Calculated properties

* platinum: EAM (force field) volume 15.1 Å³/atom; vs measured: volume = 15.08 Å³/atom (diffraction)
* tetragonal Zr2Ga in I4/mcm, neutral gallium-site vacancy, simulation box of 24 atoms: optB88-vdW density of states within about 0.4 eV of the Fermi level 1.025 states/eV per atom
* rhombohedral LiMgH3 in R3c, (11-20) face, 9.9 Å thick layer: r²SCAN ionization energy 5.68 eV
* rhombohedral PbSb2Te4 in R-3m: rev-vdW-DF2 lattice constant a 4.393 Å, lattice constant c 41.74 Å, density 6.861 g/cm³, mean distance to the nearest neighbour 3.109 Å, mean spacing of the layers 13.91 Å; vs measured: a = 4.351, c = 41.712 Å (trigonal)
* zinc-blende FeN in F-43m, (110) surface, 10.3 Å film: GGA-PBEsol (remark: doubtful) mean distance to the nearest neighbour 1.775 Å, distance between the film's outermost nuclei 8.989 Å, shortest distance between two atoms 1.733 Å
* cubic NaAg3Li4Se4 in P-43m: GGA-PBE density 4.547 g/cm³, mean distance to the nearest neighbour 2.721 Å, lattice constant a 6.317 Å, mean distance from Na to its 4 nearest neighbours 2.778 Å, mean distance from Ag to its 4 nearest neighbours 2.721 Å
* monoclinic W2MoS4Se2 in Cm: LDA mean electron mass 0.58 m_e
* orthorhombic Zn3CdSSeTe2 in Pmm2: GGA-PBE mean electron mass 0.08 m_e